rutile-type PdF2 (P42/mnm), started as Pnnm by PET-MAD-S 1.6 (machine-learned potential) -> ΔE$_{f}$ -1.25 eV per atom; vs measured: formation enthalpy -495 kJ/mol (at 298 K, by solution calorimetry)
Ga$_{6}$BN$_{2}$As$_{5}$ (#8) by mBEEF (remark: doubtful: it includes the strain energy of another functional's geometry) -> ΔE$_{f}$ -0.20 eV per atom
GaCrMgO$_{4}$ (#74) by DFT (PBEsol) (remark: not the ground state) -> ΔE$_{f}$ -2.27 eV per atom
AlHg$_{2}$AgS$_{4}$ (#121) by rSCAN (remark: doubtful: it includes the strain energy of another functional's geometry) -> ΔE$_{f}$ -0.60 eV per atom
VNi (Pm-3m) by rev-vdW-DF2 -> ΔE$_{f}$ 0.02 eV per atom
Al$_{5}$Ni$_{2}$Ta (#139) by hybrid DFT (HSE06) -> ΔE$_{f}$ -0.53 eV per atom
ordered Mg$_{0.5}$Zn$_{0.5}$Ag (#123) by DFT (r2SCAN) -> ΔE$_{f}$ -0.11 eV per atom
VCoTi$_{2}$Si$_{2}$ (#160) by LAK (remark: doubtful: it includes the strain energy of another functional's geometry) -> ΔE$_{f}$ -0.40 eV per atom
SnGa$_{2}$Y$_{3}$Ge (#8) by DFT (LDA) (remark: doubtful: it includes the strain energy of another functional's geometry) -> ΔE$_{f}$ -0.78 eV per atom
Ta$_{4}$Hf$_{4}$TeSe$_{3}$ (#107) by rVV10 -> ΔE$_{f}$ -0.61 eV per atom
VNbCaO$_{6}$ (#2), ordered P$\bar{1}$ structure with 67% unlike-atom pairs by DFT (LDA) (remark: doubtful: it includes the strain energy of another functional's geometry) -> ΔE$_{f}$ -3.04 eV per atom
Bi$_{2}$Ba$_{3}$As$_{4}$ (#15) by DFT (PBEsol) -> ΔE$_{f}$ -0.68 eV per atom
IrGd$_{5}$LaSe$_{2}$ (#38) by DFT (PBEsol) -> ΔE$_{f}$ -0.96 eV per atom
cubic Sc₄CaBaO₈ (F-43m) by DFT (r2SCAN) -> ΔE$_{f}$ -3.60 eV per atom
Rh$_{8}$HfCd$_{3}$ (#156) by hybrid DFT (HSE06) (remark: doubtful: it includes the strain energy of another functional's geometry) -> ΔE$_{f}$ -0.32 eV per atom
Sc$_{3}$LaAs$_{4}$S$_{4}$ (#6) by hybrid DFT (HSE06) -> ΔE$_{f}$ -1.49 eV per atom
AlRe$_{5}$ (#65) by hybrid DFT (HSE06) (remark: doubtful: it includes the strain energy of another functional's geometry) -> ΔE$_{f}$ 0.05 eV per atom
PbHf$_{3}$O (#63) by AM05 (remark: doubtful: it includes the strain energy of another functional's geometry) -> ΔE$_{f}$ -1.00 eV per atom
W2VSnSe8 (P3m1) by TM (remark: doubtful: it includes the strain energy of another functional's geometry) -> ΔE$_{f}$ -0.38 eV per atom
VGaS$_{4}$ (#30) by hybrid DFT (HSE06) -> ΔE$_{f}$ -0.52 eV per atom
Rh$_{3}$CuCa$_{2}$ (#166) by DFT (PBEsol) -> ΔE$_{f}$ -0.34 eV per atom
ordered LiBr$_{0.5}$I$_{0.5}$ (#123) by hybrid DFT (HSE06) -> ΔE$_{f}$ -1.52 eV per atom
Fe$_{2}$RhRuP$_{4}$ (#6) by DFT (r2SCAN) -> ΔE$_{f}$ -0.53 eV per atom
ordered Hg$_{0.6}$Mg$_{0.4}$Te (#166) by DFT (PBEsol) -> ΔE$_{f}$ -0.31 eV per atom
AgCa$_{2}$ (#140) by hybrid DFT (HSE06) (remark: doubtful: it includes the strain energy of another functional's geometry) -> ΔE$_{f}$ -0.20 eV per atom
TlLaSeTe (#160) by hybrid DFT (HSE06) -> ΔE$_{f}$ -1.48 eV per atom
TiVCN (R3m) by SevenNet-0 (machine-learned potential) -> ΔE$_{f}$ -1.06 eV per atom
AgIn2AsSe2 (I-4m2) by DFT (PBEsol) -> ΔE$_{f}$ -0.30 eV per atom
CrPbF$_{6}$ (#225) by DFT (LDA) (remark: doubtful: it includes the strain energy of another functional's geometry) -> ΔE$_{f}$ -2.56 eV per atom
Zn3Bi2S2Cl8 (C2/m) by rev-vdW-DF2 -> ΔE$_{f}$ -1.01 eV per atom
VTiNa$_{4}$F$_{10}$ (#12) by DFT (PBEsol) -> ΔE$_{f}$ -2.95 eV per atom
Hf$_{4}$CB (#109) by SevenNet-0 (machine-learned potential) -> ΔE$_{f}$ -0.53 eV per atom